r2SCAN+D3(BJ) gives SrCaAg in C2/m a ΔHf of -0.18 eV/atom.
MN12-SX gives Cd6SSeTe4 in Cm a calculated largest energy gap near the Fermi level of 1.263 eV and a calculated ε(lowest unoccupied) − ε(highest occupied) of 1.263 eV.
PBEsol gives IrRh4 in R-3m a V/N of 13.6 Å3/atom.
HSE06 predicts that AgAl3As2Se2 in P-4m2 has a calculated largest energy gap near the Fermi level of 2.093 eV and a calculated ε(lowest unoccupied) − ε(highest occupied) of 2.093 eV.
HSE06 gives K2MgSnTe4 in I-42m a reciprocal of the direction-averaged inverse hole effective mass of 0.625 m_e.
PBEsol+D3(BJ) gives the (110) surface of SrMg2Bi2 in C2/m (9.0 Å film) a calculated E_gap of 0.72 eV.
r2SCAN+SOC gives a neutral vacant boron site in SrRh2B2N in I4/mmm (30-atom host supercell, chemical potentials taken from the elemental phases) a defect formation energy of 4.16 eV.
PBEsol gives the (001) surface of K2HgCl4 in C2/m (13.8 Å film) a calculated min. direct gap of 2.853 eV.
HSE06 predicts that Ag substituting for Pt in Pt2ZnGa2 in P-3m1 (16.7% Ag) has an electronic density of states near the Fermi level (within about 0.4 eV) of 0.215 states/eV per atom.
MACE-MPA-0 (machine-learned potential) gives a (110) slab of RhNi4Al5 in P4/mmm (film thickness 4.1 Å) a surface energy per unit area of 1.66 J/m².
HSE06 gives selenium-site antimony (site 2 of 2) in a sheet of Mo2SSe2Te (1 of 12 replaced) a calculated largest energy gap near the Fermi level of 1.447 eV and a calculated ε(lowest unoccupied) − ε(highest occupied) of 0.000 eV.
r2SCAN gives tin-site zirconium in orthorhombic SrSnO3 in Pnma (1 of 8 replaced) an a-axis length of 5.744 Å, a cell length b of 8.104 Å, a unit-cell edge length c of 5.732 Å, a doped-site bond distance d_avg, averaged over the 6 nearest neighbours of 2.082 Å and a volume change per atom of 0.637 %.
PBEsol+D3(BJ) predicts that Ag2Cu2Al in P3m1 (remark: doubtful: it includes the strain energy of another functional's geometry) has a ΔHf of 0.06 eV/atom.
r2SCAN+rVV10 gives germanium-site silicon in alpha-GeSe (1 of 16 replaced) a calculated largest energy gap near the Fermi level of 0.968 eV and a calculated ε(lowest unoccupied) − ε(highest occupied) of 0.968 eV. In experiments on undoped GeSe (Pnma), the band gap is 1.2 eV (optical).
r2SCAN gives the (010) surface of NbVC in C2/m (6.0 Å film) a work function φ of 3.35 eV.
BEEF-vdW gives titanium-site antimony in Ti2Ag in I4/mmm (1 of 18 replaced) an electronic density of states near the Fermi level (within about 0.4 eV) of 0.884 states/eV per atom.
r2SCAN+SOC gives Ti3MoAl2 in P-3m1 an electronic density of states near the Fermi level (within about 0.4 eV) of 0.510 states/eV per atom.
LDA gives a (100) slab of Fe2NiGa in I4/mmm (film thickness 5.2 Å) a magnetization M of 1.32 Bohr magnetons per atom.
HSE06 gives SrCaMgP2 in Cmc21 a V/N of 24.9 Å3/atom.
r2SCAN gives Ca2Sc2Sb2P in I4/mmm an a-axis length of 4.878 Å and a unit-cell edge length c of 16.07 Å.
AM05 gives a neutral Ti-on-Bi antisite in Ti4BiN2S in P-6m2 (32-atom cell) an electronic density of states near the Fermi level (within about 0.4 eV) of 0.576 states/eV per atom.
LDA predicts that tellurium-site bismuth in YAsTe in Pnma (1 of 8 replaced) has a calculated ε(lowest unoccupied) − ε(highest occupied) of 0.000 eV.
r2SCAN predicts that a neutral zinc-on-tellurium antisite defect (site 2 of 3) in HgZn5S3Te3 in P3m1 (36-atom host supercell, chemical potentials taken from the elemental phases) has a defect formation energy of 3.55 eV.
r2SCAN predicts that CaLaAsSe in R3m has a V/N of 28.4 Å3/atom.